DFT results

According to HSEsol, AlB2-type yttrium diboride (space group P6/mmm) has a volume of 11.8 Å³/atom. When it is measured, the volume is 11.98 Å³/atom (diffraction).
At the BLYP level, orthorhombic yttrium orthoferrite shows a static dielectric constant of 68.0.
At the revPBE+D3 level, Cr2(SO4)3 (chromium(III) sulfate) (space group R-3) (remark: D3 may have made this false; in its own antiferromagnetic order) shows a magnetic moment per atom of 0.00 μB per atom.
At the r2SCANh level, zircon-type ytterbium phosphate shows a μ_spin(Yb) of 0.99 μB.
At the B3LYP level, L12 IrMn3 (space group Pm-3m) shows a μ_spin(Mn) of 4.17 μB. Measurements on it find an ordered moment of 2.6 μB (L12 (AuCu3 type), for Mn).
At the GGA-PBEsol level, natrotantite (Ta4Na2O11) shows a volume of 12.0 Å³/atom. In experiments on it, the volume is 11.92 Å³/atom (293 K, diffraction).
According to HSE, zinc blende indium phosphide (space group F-43m) (on the r2SCAN+rVV10 structure) has a theoretical E_gap of 1.41 eV. Measurements on it find a band gap of 1.35 eV (sphalerite, at Γ).
At the r2SCAN+rVV10 level, cubic boron nitride shows a highest zone-center phonon frequency with LO-TO splitting of 1305 cm⁻¹ and a Γ-point LO phonon wavenumber of 1305 cm⁻¹. In the lab, BN (F-43m) shows a zone-centre LO phonon of 1305 cm⁻¹ (cubic, zero-pressure intercept of linear pressure fit, Raman spectroscopy).
According to vdW-DF3-opt2, FeLuO3 orthoferrite has a formation enthalpy of -2.59 eV per atom.
At the r2SCAN+D4 level, α-bismuth triborate (space group C2) shows a lattice constant a of 7.184 Å, a lattice parameter b of 4.873 Å, a lattice parameter c of 6.499 Å and a unit-cell angle β of 104.91 degrees. In experiments on it, a = 7.116, b = 4.993, c = 6.508 Å (monoclinic, crystal structure from earlier work, on the paper's own axes).
At the revPBE level, orthorhombic aluminum tungstate shows a bulk modulus of 69 GPa.
At the GGA-PBEsol level, GdK3F6 (space group P21/c) shows a highest zone-center phonon frequency with LO-TO splitting of 453 cm⁻¹.
According to r2SCAN0, Heusler AlZrNi2 has a volume of 14.0 Å³/atom.
At the rev-vdW-DF2 level, Na2MnGe2Se6 (space group I4/mcm) shows a formation enthalpy of -0.55 eV per atom.
According to r2SCANh, Cd2EuP2 (space group P-3m1) has a formation enthalpy of -0.78 eV per atom.
According to G₀W₀@r2SCAN, plus r2SCAN's shift by spin-orbit coupling, Li2ZnSnSe4 (space group Pc) (on the r2SCAN structure) has a theoretical Eg (direct) of 3.01 eV. Measurements on it find a band gap of 2.0 eV (monoclinic).
At the HSE level, perovskite strontium germanate shows a G (polycrystalline average) of 136 GPa, a polycrystalline elastic modulus E of 330 GPa, an aggregate Poisson's ratio of 0.217, a C11 of 333 GPa, a C12 of 125 GPa and a C13 of 125 GPa.
According to HSE06+D3, α-Na2B4O7 (space group P-1) has a volume of 11.0 Å³/atom. Experiment gives it a volume of 10.13 Å³/atom (diffraction).
At the r2SCANh level, defect chalcopyrite HgGa2Se4 (space group I-4) (on the r2SCAN+rVV10 structure) shows a theoretical Eg (direct) of 1.95 eV. In the lab, HgGa2Se4 (I-4) shows a smallest direct gap of 1.95 eV (thiogallate, 300 K, optical).
At the r²SCAN level, V4O7 (tetravanadium heptoxide) (space group P-1) shows a theoretical E_gap of 0.00 eV. As measured, it has a band gap of 0.15 eV.
According to r²SCAN, B20 osmium monosilicide has a formation enthalpy of -0.37 eV per atom. In experiments on it, the formation enthalpy is -65.2 kJ/mol, or -0.338 eV/atom (298 K).
According to GGA-PBE, Mg7Si4O16H2 (space group C2) has a volume of 9.6 Å³/atom. Experimentally, Mg7Si4O16H2 (Pmma) has a volume of 9.28 Å³/atom (diffraction).
According to PBE+U, CoNb2O6 (space group Pbcn) has a lattice constant a of 14.276 Å, a lattice parameter b of 5.815 Å and a lattice parameter c of 5.083 Å. When it is measured, a = 14.134, b = 5.702, c = 5.038 Å (orthorhombic columbite, 2.5 K, Pbcn setting, diffraction, on the paper's own axes).
According to r2SCAN0, EuK2SiSe5 (space group P21/c) has a theoretical Eg (direct) of 3.32 eV. Experiment gives it a band gap of 2.0 eV (monoclinic).
At the BLYP level, Ba5Nb4O15 (space group P-3m1) shows a formation enthalpy of -3.05 eV per atom.
At the HSE level, BaGa4Se7 (BGSe) (space group Pc) shows a theoretical Eg (direct) of 2.56 eV. In the lab, it shows a band gap of 2.64 eV.
At the OFR2 level, germanium-I shows a lattice constant a of 5.646 Å. When it is measured, a = 5.66 Å (298 K).
At the HSE06+D3 level, Nb2CAs MAX phase (space group P63/mmc) shows a Debye temp. of 603 K. Measurements on Nb2CAs (P63/mmc) find a Debye temperature of 520 K (211 MAX phase, calorimetric).
According to vdW-DF3-opt2, InBiBa2S5 (space group Cmc21) has a formation enthalpy of -1.37 eV per atom.
According to r²SCAN, wurtzite beryllium oxide (space group P63mc) (remark: without LO-TO splitting) has a highest Γ-point phonon frequency of 897 cm⁻¹. As measured, it has a highest zone-centre phonon of 1097 cm⁻¹ (bromellite, Raman).
At the r2SCAN+rVV10 level, rock salt cesium hydride shows a lattice constant a of 6.285 Å. As measured, it has a = 6.376 Å (rock salt, X-ray diffraction).
At the r²SCAN level, Cr2Ca3Si3O12 (space group Ia-3d) shows a volume of 10.8 Å³/atom. Measurements on it find a volume of 10.79 Å³/atom (diffraction).